Q: What does r2SCAN give for RuNiGe2 (space group P21) (remark: doubtful: it includes the strain energy of another functional's geometry)?
A: The formation energy per atom is -0.24 eV atom⁻¹.

Task: estimate the PBE+D3(BJ) result for TaW2SnSe3S5 (space group P3m1) (+2.4% biaxial strain in the (0001) plane, other dimensions held) (remark: doubtful: the result may owe much to the strain of another method's geometry).
Answer: electronic density of states near the Fermi level (within about 0.4 eV) 0.311 states/eV per atom

Experiment gives CdVO3 (Pnma) a net moment of 0.2 μB/atom (roughly, at 2 K, by SQUID magnetometry, on a polycrystal).
Task: estimate the WC result for CdVO3 (space group Cmcm).
Answer: magnetization M 0.20 μ_B/atom

Q: What does PBE+D3(BJ) give for WMoSe4 (space group Pmmn) (-1.5% uniaxial strain parallel to [001])?
A: The strain energy is 2.633 meV per atom and the stress along the uniaxial loading direction (positive for tension) is -2.873 GPa.

When CuO (C2/c) at ambient pressure is measured, the volume is 10.13 Å³/atom (diffraction).
Task: estimate the PBE+D3(BJ) result for CuO (space group P63/mmc) (under 4.5 GPa pressure).
Answer: mean atomic volume 11.5 Å^3/atom

Task: estimate the r2SCAN result for LaAlO3 (space group I4/mcm) ([110], [001] shear strain component = +1.5%).
Answer: strain energy 0.808 meV per atom and shear stress 2.019 GPa

Task: estimate the PET-OMat-S (machine-learned potential) result for LiCo7O8 (space group R-3m) (remark: doubtful).
Answer: lowest zone-center optical phonon frequency (negative if imaginary) 141.8 cm⁻¹

Task: estimate the LDA result for vacancy-ordered double perovskite Cs2PtCl6.
Answer: directionally averaged hole effective mass (harmonic mean) 3.226 m_e

Q: What does PBEsol give for LuFeBC (space group P4mm)?
A: The electronic density of states near the Fermi level (within about 0.2 eV) is 0.613 states/eV per atom, the spin polarization near EF is -52.49 % and the maximum atom-resolved spin moment is 1.355 μ_B.

Task: estimate the LDA result for NaIn3 (space group Pm-3m) (remark: doubtful).
Answer: mean Fermi velocity ⟨vF⟩ 10.22 10⁵ m/s

Task: estimate the r2SCAN result for LaYLu2O6 (space group Pm) (-1% uniaxial strain along [100]) (remark: doubtful: the result may have an error that comes from the set-up or the analysis).
Answer: longest center-to-vertex distance in the Lu coordination polyhedron 2.542 angstrom

Q: What does RPBE give for GaBAsSb (space group R3m) (under 1 GPa pressure) (remark: doubtful)?
A: The mean Fermi velocity ⟨vF⟩ is 8.525 10⁵ m/s.

As measured, unstrained ZnS (P63mc) has a volume of 19.81 Å³/atom (diffraction).
Task: estimate the PET-OMat-S+D3(BJ) (machine-learned potential) result for wurtzite ZnS (space group P63mc) (+2.25% uniaxial strain along [0001]).
Answer: mean atomic volume 19.7 Å^3/atom

Measurements on Al2S3 (P61) find a band gap of 4.1 eV.
Task: estimate the GW (G0W0 from PBE) result for Al2S3 (space group P-3m1).
Answer: calculated band gap 2.05 eV

Task: estimate the PBEsol result for HfZrGe2O8 (space group I-4m2).
Answer: mean atomic volume 11.7 Å^3/atom

Q: What does PBE+D3(BJ) give for TeSe5 (space group C2) ((001)-plane biaxial strain: +2.4%, cell clamped out of plane)?
A: The calculated band gap is 0.30 eV.

Task: estimate the PBEsol result for CsHgAs3O6 (space group R3) ((0001) plane strained biaxially by +2%).
Answer: mean atomic volume 20.6 Å^3/atom

Experiment gives Sb2SSe2 (alloy, Pnma) a band gap of 1.25 eV (nanostructure, optical absorption).
Q: What does B3PW91 give for Sb2SSe2 (space group P3m1) (at 3 GPa)?
A: The calculated band gap is 0.82 eV.

Task: estimate the r2SCAN result for Sc2InN3 (space group P-3m1) (uniaxial strain ∥ [0001]: +2%, transverse dimensions constant).
Answer: nearest-neighbor distance averaged over all atoms 2.275 angstrom, minimum distance from Sc to its nearest neighbors 2.258 angstrom and longest center-to-vertex distance in the Sc coordination polyhedron 2.286 angstrom

Q: What does PBEsol give for Sn2AlTaO6 (space group P4/mmm)?
A: The formation energy per atom is -2.24 eV atom⁻¹.

Task: estimate the WC result for Y3Al2 (space group P42/mnm).
Answer: electronic density of states near the Fermi level (within about 0.4 eV) 1.204 states/eV per atom

Q: What does r²SCAN+rVV10 give for PbSiCSn (space group P3m1) (under 2 GPa pressure) (remark: doubtful)?
A: The electronic density of states near the Fermi level (within about 0.2 eV) is 0.285 states/eV per atom.

Task: estimate the RPBE result for HfSiC2 (space group P3m1).
Answer: calculated direct gap Eg,dir 0.946 eV

Task: estimate the HSE06 result for ZrPCl (space group P3m1) ((0001) plane strained biaxially by -1.2%).
Answer: calculated band gap 2.37 eV